Simulation summary

With AM05, we obtain for a neutral Al monovacancy (3-fold site) in dialuminum triselenide (Al2Se3) in R3 (calculated in a cell of 30 atoms) (remark: doubtful: the cell, or its vacuum, may be too small for this result) a calculated largest eigenvalue gap in the neighborhood of the Fermi level of 0.991 eV. When undoped Al2Se3 (defect wurtzite, P63mc) is measured, the band gap is 3.1 eV (300 K). With WC, we obtain for MgCdZnO3 in Cm ((11-20) biaxial strain, ε∥ = +1%) a calculated largest eigenvalue gap in the neighborhood of the Fermi level of 0.974 eV and a calculated energy gap between occupied and unoccupied states of 0.974 eV. Calculations on a S-on-As substitution (site 1 of 3) in B3As2Sb in Cm (1 out of 12) with PBE0@PBE yield a calculated largest eigenvalue gap in the neighborhood of the Fermi level of 1.391 eV, a calculated energy gap between occupied and unoccupied states of 1.391 eV, a net magnetic moment of the simulation cell (spin only) of 0.999 μ_B and a largest local magnetic moment (spin contribution) of 0.123 μ_B. Calculations on a Sb-on-Cd substitution in alpha-anhydrous cadmium sulfate in Pmn21 (1 out of 4) with DFT-LDA yield a calculated largest eigenvalue gap in the neighborhood of the Fermi level of 2.807 eV and a calculated energy gap between occupied and unoccupied states of 0.000 eV. With HSE, we obtain for a two-dimensional structure of WPCl a calculated largest eigenvalue gap in the neighborhood of the Fermi level of 1.624 eV and a calculated energy gap between occupied and unoccupied states of 1.624 eV. Calculations on niobium oxydiiodide (NbOI2) in P1 with r2SCAN0 yield a calculated largest eigenvalue gap in the neighborhood of the Fermi level of 2.761 eV and a calculated energy gap between occupied and unoccupied states of 2.761 eV. Measurements on NbOI2 (C2) find an optical gap of 1.74 eV (nanostructure, 100 nm, optical absorption). With AM05, we obtain for Zn3Al2S6 in R3 a calculated largest eigenvalue gap in the neighborhood of the Fermi level of 2.561 eV and a calculated energy gap between occupied and unoccupied states of 2.561 eV. With r²SCAN, we obtain for LiMnVO4 in Cmcm (remark: not the ground state) a calculated largest eigenvalue gap in the neighborhood of the Fermi level of 1.331 eV and a calculated energy gap between occupied and unoccupied states of 1.331 eV. Calculations on a neutral O monovacancy (site 1 of 2) in ScGe2NbO8 in I-4 (calculated in a cell of 24 atoms) with PBE0 yield a calculated largest eigenvalue gap in the neighborhood of the Fermi level of 3.157 eV and a calculated energy gap between occupied and unoccupied states of 3.157 eV. Calculations on an I-on-Se substitution (site 2 of 2) in gallium monoselenide (GaSe) in P-6m2 (doped at 1 in 16, biaxially strained by -0.75% in the (0001) plane) with DFT-LDA yield a calculated largest eigenvalue gap in the neighborhood of the Fermi level of 0.683 eV and a calculated energy gap between occupied and unoccupied states of 0.000 eV. Measurements on undoped GaSe (P-6m2) find a band gap of 2.0 eV (300 K). Calculations on a neutral Ga-on-Al antisite defect in InGaAl2Sb4 in I-42m (calculated in a cell of 32 atoms) with r²SCAN yield a calculated largest eigenvalue gap in the neighborhood of the Fermi level of 0.867 eV and a calculated energy gap between occupied and unoccupied states of 0.867 eV. Calculations on zinc monoxide (ZnO) in F-43m with PBEsol+D3 yield a calculated largest eigenvalue gap in the neighborhood of the Fermi level of 0.607 eV and a calculated energy gap between occupied and unoccupied states of 0.607 eV. Experiment gives it a band gap of 3.27 eV (zinc blende).